Within G₀W₀@r2SCAN (with r2SCAN's spin-orbit coupling added), ruarsite (RuAsS) in P21/c is found to have a theoretical G0W0+SOC direct band gap of 1.53 eV and a theoretical energy difference between the lowest direct and fundamental quasiparticle gaps (G₀W₀ including spin–orbit coupling) of 0.20 eV. Sc23WSe24S24 in P1, no. 1 was studied in r²SCAN, where its largest site-resolved magnetic moment equals 1.15 Bohr magnetons, its Js equals 0.00 T and its energy of the lowest non-ferromagnetic order relative to the ferromagnetic state equals -7 meV per magnetic atom. pyrochlore Bi2Os2O7 was studied in r²SCAN, where its largest site-resolved magnetic moment equals 0.78 Bohr magnetons, its Js equals 0.00 T, its absolute DOS spin polarization at EF equals 0.00 % and its energy of the lowest non-ferromagnetic order relative to the ferromagnetic state equals -54 meV per magnetic atom. Cu_i in TiW3 in Fm-3m, no. 225 was studied in r²SCAN, where its partial atomic volume of a single added Cu atom equals 19.6 Å^3 and its ΔM_tot of the cell on adding one Cu atom equals 0.00 Bohr magnetons. rock-salt CaTe in Fm-3m was studied in r²SCAN, where its ion-clamped dielectric constant (r²SCAN) equals 6.10. The (100) surface of InTe-II was studied in RPBE, where its surface energy per unit area equals 0.09 J/m^2. Li6AuTl in R-3m, no. 166 was studied in r2SCAN+rVV10, where its elongation of the equilibrium crystal shape equals 1.13, its flatness of the equilibrium crystal habit equals 1, its Wulff area ratio A_{hkl}/A_total for the dominant form equals 42 %, its ⟨γ⟩_Wulff equals 0.684 J/m^2, its formation energy ΔEf for a 5 nm crystallite equals -0.203 eV/atom and its Wadell sphericity of the Wulff polyhedron equals 0.95. Within r²SCAN, the (21-31) surface of ScCuSi in P-62m, no. 189 is found to have a surface energy per unit area of 1.75 J/m^2. Within r2SCAN+U, Ba2Ti6O13 in C2/m, no. 12 is found to have a shear modulus of 70 GPa and a Young's modulus E of 178 GPa. The (211) surface of K2HgSnTe4 in I-42m was studied in r²SCAN, where its surface energy per unit area equals 0.26 J/m^2. Within r2SCAN+U, the (101) surface of inverse spinel NiFe2O4 in Imma, no. 74 (on: anion) is found to have an adsorption energy of atomic hydrogen on a surface anion of -1.97 eV. Within r²SCAN, Cs3AuSn4 in Pmmn is found to have a total magnetic moment per atom of 0.00 μB per atom. Cd4TeSe3 in Pmm2, no. 25 was studied in r2SCAN+rVV10, where its theoretical minimum direct band gap equals 0.83 eV. Within r²SCAN, LaIr4In6 in P-6m2, no. 187 is found to have a total magnetic moment per atom of 0.00 μB per atom. Within derived from HSE06, and from the study of doping limits (r2SCAN, against HSE06's band edges), chalcopyrite MgSiAs2 in I-42d, no. 122 is found to have a Fermi energy range ΔEF between the two doping limits of 1.69 eV. Ba3Sn2 in P43212, no. 96 was studied in r2SCAN+rVV10, from the elastic constants, where its polycrystalline longitudinal sound velocity equals 3.09 km/s, its vt (polycrystal) equals 1.78 km/s and its Debye temperature θD calculated from elastic constants equals 172 K. CaLa2SnO6 in R-3, no. 148 was studied in HSE06, where its theoretical minimum direct band gap equals 6.16 eV, its density equals 6.10 g/cm³ and its energy above the convex hull of competing phases equals 33 meV per atom. Experimentally, Gd2Mo2O7 (cubic pyrochlore, Fd-3m) has a saturation moment per atom of 1.436 μB (powder, 2.5 K, magnetisation). Gd2Mo2O7 in I41/a, no. 88 was studied in r2SCAN+U, where its Js equals 1.50 T and its energy of the lowest non-ferromagnetic order relative to the ferromagnetic state equals 1 meV per magnetic atom. In the lab, ZrO2 (phase not stated) shows a bulk modulus of 212 GPa. Within r2SCAN+rVV10, ZrO2 in P42/nmc, no. 137 is found to have a compression modulus of 196 GPa. CaLaAlO4 in I4mm, no. 107 (element: Al) was studied in r2SCAN-L, where its mean absolute magnetic shielding of the ²⁷Al nuclei equals 591 ppm and its site-to-site spread in ²⁷Al shielding equals 0 ppm. Within r2SCAN+rVV10, La2Mg2Sb3 in C2/m, no. 12 is found to have a compression modulus of 52 GPa. Within r2SCAN+rVV10, against HSE06's band edges, Os_Ta in Ba3TaAs3O in Pnma, no. 62 is found to have a donor depth below Ec of 0.79 eV, a defect acceptor level above the valence band edge of 0.98 eV, a depth of the defect's deepest level from the nearer band edge of 0.79 eV, a defect-related photoluminescence (PL) peak energy of 0.59 eV and a defect capture barrier Eb (classical) of 0.33 eV. Within HSE06 (on a learned potential's structures, which DFT didn't relax again where its forces were small, with any size correction from that potential's own relaxations, and in HSE06's lattice), Mg2ZnO3 in Immm, no. 71 (ion: Cu, by: interstitial, directions: 1) (remark: here with no correction for the supercell's size) is found to have a HSE06 migration barrier of interstitial Cu along the lowest-energy path of 0.945 eV. Within r²SCAN, the (111) surface of A15 Mo3Ge in Pm-3n, no. 223 is found to have a surface energy per unit area of 2.76 J/m^2. Cu2C5NH12Br3 in P-1 was studied in r2SCAN+rVV10, where its total magnetic moment per atom equals 0.00 μB per atom. ScIn2Se4 in R-3m, no. 166 was studied in optB86b-vdW, where its E_f equals -0.86 eV/atom. Within r²SCAN, the (130) surface of Zr4AgN2 in Cmcm, no. 63 is found to have a surface energy per unit area of 1.65 J/m^2. The (221) surface of Fe3In in Pm-3m was studied in r²SCAN, where its surface energy per unit area equals 1.65 J/m^2. AlB2-type BaGa2 in P6/mmm was studied in r²SCAN, where its shear modulus equals 29 GPa and its Young's modulus E equals 69 GPa. Within r²SCAN, the (10-11) surface of La2Ir7 in R-3m is found to have a surface energy per unit area of 1.84 J/m^2. Within r²SCAN, a neutral O vacancy in delafossite YCuO2 in R-3m is found to have a vacancy-induced change in total magnetic moment of 0.00 Bohr magnetons. Within HSE06, Ag8Al7BO16 in P-3m1 is found to have an E_f of -1.84 eV/atom.